Within DFT-LDA, a neutral Te antisite on the Ga site (Te_Ga) (site 2 of 3) in InGa3TeSe3 (P3m1) (under +2% of biaxial strain in the (0001) plane (on the ordered crystal's own axes), 32-atom cell, from the pure elements) (remark: doubtful: it includes the strain energy of another functional's geometry) is found to have a formation energy E_f of 2.1 eV.
Within DFT (PBEsol), Cd8Zn4SeS7Te4 (P1) is found to have a volume per atom of 26 Å3/atom.
Within DFT (PBE), the (10-10) surface of NiMn (R-3m) (6.3 Å film) (remark: doubtful: it includes the strain energy of another functional's geometry) is found to have a surface energy γ of 3.1 J m-2.
CrBr3 (R-3) was studied in r2SCAN+rVV10, where its computed widest gap in the density of states around E_F equals 1.942 eV and its computed ε(lowest unoccupied) − ε(highest occupied) equals 1.942 eV. Experiment gives CrBr3 (R-3) an optical gap of 1.68 eV (4.2 K, optical absorption).
Bi substituting for Ge (3-fold site) in SnSi2CGe2 (P3m1) (under -2% of biaxial strain in the (0001) plane (on the ordered crystal's own axes), 1 in 8) was studied in DFT (PBEsol), where its computed ε(lowest unoccupied) − ε(highest occupied) equals 0.000 eV.
Within DFT-LDA, Bi substituting for Hf in HfZrTiN3 (P3m1) (1 in 4) is found to have a density of states N(E) averaged over approximately E_F ± 0.4 eV of 0.320 states/eV per atom.
Within HSEsol, the Li3Cl2I (100) surface (I4/mmm) (11.6 Å film) is found to have a computed VBM–CBM gap of 4.2 eV.
Al on the Ni site (Al_Ni) in ZrNi4As2 (P42/mnm) (6.25% Al) was studied in DFT (PBEsol), where its density of states N(E) averaged over approximately E_F ± 0.4 eV equals 0.654 states/eV per atom.